We ran rev-vdW-DF2 on Al2In2N3P [Pmm2] (lattice fixed to that of Ga2Al2N3P) and found that its calculated band gap is 0.0 eV.
When AgLaSeTe [P21/c] is calculated with DFT (PBE), the calculated band gap is 0.7 eV.
We ran DFT (PBE) on PdRb2Te2 [Immm] (+1.5% biaxial strain parallel to (001)) and found that its calculated band gap is 0.5 eV.
When Al4P2AsSb [R3m] is calculated with PBE+D3(BJ), the calculated band gap is 0.4 eV.
We ran HSE06@PBE on HfO2 [Pca21] (uniaxially strained by -0.5% along [100]) and found that its calculated band gap is 6.2 eV. Measurements on unstrained HfO2 (phase not stated) find a band gap of 5.78 eV.
We ran HSE06@PBE on Al2AsP [P3m1] (+1.5% biaxial strain parallel to (10-10)) and found that its calculated band gap is 2.2 eV.
When ZnSe (+3.6% biaxial strain parallel to (001)) is calculated with r2SCAN meta-GGA, the calculated band gap is 1.6 eV. Measurements on unstrained ZnSe (F-43m) find a band gap of 2.6 eV (300 K).
We ran r2SCAN meta-GGA on Cu3Ni4Co3 [P3m1] (-3% equibiaxial strain in (0001), other strain components zero) and found that its calculated band gap is 0.0 eV.
We ran GW (G₀W₀@PBE) on orthorhombic perovskite NbRbO3 and found that its calculated band gap is 3.5 eV.
We ran DFT (PBE) on Al2InP3 [P3m1] and found that its calculated band gap is 1.4 eV.
We ran r2SCAN meta-GGA on Sr8K2Si3S5 [Fmm2] (pressure: 1.5 GPa) and found that its calculated band gap is 0.0 eV.
When tetragonal TiPbO3 is calculated with HSE06 hybrid DFT, the calculated band gap is 2.9 eV.
We ran r2SCAN0 on TiSiC2 [R3m] (lattice fixed to that of ZrSiC2) and found that its calculated band gap is 2.6 eV.
When Sn4Cu3Ag7Pd2 [Pm] (uniaxially strained by -3.6% along [001]) is calculated with DFT (PBE), the calculated band gap is 0.0 eV.
We ran DFT (PBEsol) on Mg2PBr [R-3m] and found that its calculated band gap is 1.1 eV.
When SnPbS2 [R-3m] (+1.5% biaxial strain parallel to (11-20)) is calculated with DFT-LDA, the calculated band gap is 0.0 eV. When unstrained SnPbS2 (Pnma) is measured, the optical gap is 1.05 eV.
When In8P7As [Cm] is calculated with rSCAN, the calculated band gap is 0.7 eV.
When Hg3SSeTe [P3m1] (lattice fixed to that of Cd3SSeTe) is calculated with revPBE+D3, the calculated band gap is 0.0 eV.
We ran GW (G₀W₀@PBEsol) on Al4SeS3 [Pm] and found that its calculated band gap is 2.7 eV.
When In2AsSb [R3m] (uniaxially strained by +2% along [1-100]) is calculated with r2SCAN meta-GGA, the calculated band gap is 0.0 eV. When InAs0.50Sb0.50 (alloy, zinc blende, F-43m) is measured, the band gap is 0.11 eV (film, 5 K, magneto-infrared transmission).
We ran DFT (PBE) on MoWS2Se2 [P-6m2] and found that its calculated band gap is 0.8 eV. Experimentally, MoWS2Se2 (alloy, P63/mmc) has an optical gap of 1.74 eV (nanostructure, UV-Vis absorbance).
When rutile GeO2 is calculated with HSE06@PBE, the calculated band gap is 3.4 eV. In experiments on it, the band gap is 4.68 eV (rutile, 10 K, optical absorption).
We ran HSE06 hybrid DFT on GaInCu2O4 [P-3m1] (pressure: 9 GPa) and found that its calculated band gap is 2.1 eV.
We ran HSE06 hybrid DFT on K2Li8TaNbO10 [P1] (+1.6% biaxial strain in the (010) plane) and found that its calculated band gap is 5.7 eV.